According to BLYP, La$_{2}$PtPb$_{3}$ (No. 44) has a density of states within about 0.2 eV of the Fermi level of 0.625 states/eV per atom. At the HSE12 level, Al$_{4}$N$_{2}$PSb (No. 6) shows a density of states within about 0.2 eV of the Fermi level of 0.091 states/eV per atom. According to HSE, ZnMnSn (No. 129) (remark: not the ground state) has a density of states within about 0.2 eV of the Fermi level of 0.313 states/eV per atom, a spin polarisation near the Fermi level of -18.86 %, a shear modulus (Hill average) of 32.68 GPa, a Young's modulus (Hill average) of 82.78 GPa, an elastic constant C11 of 103.0 GPa and an elastic constant C12 of 26.17 GPa. At the GGA-PBEsol level, δ′-NbN (No. 194) (uniaxial strain ∥ [0001]: +1.6%) shows a density of states within about 0.2 eV of the Fermi level of 0.204 states/eV per atom, a mean Fermi velocity of 4.395 10⁵ m/s, a Drude plasma energy (mean over directions) of 3.215 eV, a Drude plasma energy (in the basal plane) of 3.017 eV, a Drude plasma energy (along c) of 3.579 eV and a resistivity times mean free path, ρλ (mean over directions) of 22.94 10⁻¹⁶ Ω m². In the lab, NbN (Fm-3m) shows a plasma energy of 7.17 eV (film, 295 K, Drude-Lorentz fit to published optical spectra) and a plasma energy of 9.15 eV (film, Drude-Lorentz fit to a published dielectric function). According to AM05, LaAuPd$_{2}$ (No. 160) has a density of states within about 0.2 eV of the Fermi level of 0.542 states/eV per atom and a mean Fermi velocity of 4.387 10⁵ m/s. At the r²SCAN level, MgCuAl (I4mm) (on the lattice of MgZnAl) shows a density of states within about 0.2 eV of the Fermi level of 0.319 states/eV per atom, a Drude plasma energy (mean over directions) of 7.823 eV, a Drude plasma energy (in the basal plane) of 7.754 eV, a Drude plasma energy (along c) of 7.961 eV, a resistivity times mean free path, ρλ (mean over directions) of 9.388 10⁻¹⁶ Ω m² and a resistivity times mean free path, ρλ (in the basal plane) of 9.568 10⁻¹⁶ Ω m². At the HSE level, YNi$_{4}$Sn (No. 65) shows a density of states within about 0.2 eV of the Fermi level of 0.507 states/eV per atom. According to r2SCAN+D3(BJ)+SOC, Mo2Si3C5 (R3m) (-1% uniaxial strain along [0001]) has a density of states within about 0.2 eV of the Fermi level of 0.303 states/eV per atom. At the HSEsol level, Ni$_{6}$Cu$_{2}$C (No. 225) (lattice fixed to that of Ni$_{6}$Zn$_{2}$C) shows a density of states within about 0.2 eV of the Fermi level of 0.323 states/eV per atom. At the mBEEF level, NaO$_{3}$ (No. 4) (pressure: 20 GPa) (remark: doubtful: the cell's symmetry or starting geometry may have kept it from a lower structure) shows a density of states within about 0.2 eV of the Fermi level of 0.525 states/eV per atom. At the MN15-L level, antiperovskite La$_{3}$InO (No. 221) shows a density of states within about 0.2 eV of the Fermi level of 0.571 states/eV per atom. At the r²SCAN level, BaAlIn$_{3}$ (No. 107) shows a density of states within about 0.2 eV of the Fermi level of 0.236 states/eV per atom, a Drude plasma energy (mean over directions) of 3.908 eV, a Drude plasma energy (in the basal plane) of 4.449 eV, a resistivity times mean free path, ρλ (mean over directions) of 30.86 10⁻¹⁶ Ω m², a resistivity times mean free path, ρλ (in the basal plane) of 24.67 10⁻¹⁶ Ω m² and a resistivity times mean free path, ρλ (along c) of 61.94 10⁻¹⁶ Ω m². According to LDA (VWN), SrPb$_{2}$Bi (No. 123) ((110)-plane biaxial strain: +1.6%) (remark: doubtful) has a density of states within about 0.2 eV of the Fermi level of 0.568 states/eV per atom. At the BLYP level, Ta7Pt (I4/mmm) (-1.5% uniaxial strain along [100]) shows a density of states within about 0.2 eV of the Fermi level of 0.743 states/eV per atom, an energy relative to the unstrained cell of 2.356 meV/atom and a uniaxial stress, positive in tension of -2.646 GPa. At the GGA-PBEsol level, δ-HfN ([111] axis strained by +1.6%, remaining dimensions unchanged) shows a density of states within about 0.2 eV of the Fermi level of 0.306 states/eV per atom, a mean Fermi velocity of 10.77 10⁵ m/s, a Drude plasma energy (mean over directions) of 9.123 eV, a Drude plasma energy (in the basal plane) of 9.104 eV, a Drude plasma energy (along c) of 9.160 eV and a resistivity times mean free path, ρλ (mean over directions) of 6.668 10⁻¹⁶ Ω m². Experiment gives HfN (Fm-3m) a plasma energy of 7.3 eV (film, 295 K, Drude-Lorentz fit to published optical spectra) and a plasma energy of 8.01 eV (film, 295 K, Drude-Lorentz fit to published optical spectra). According to HISS, Ca$_{2}$LaGaN (No. 123) has a density of states within about 0.2 eV of the Fermi level of 0.720 states/eV per atom.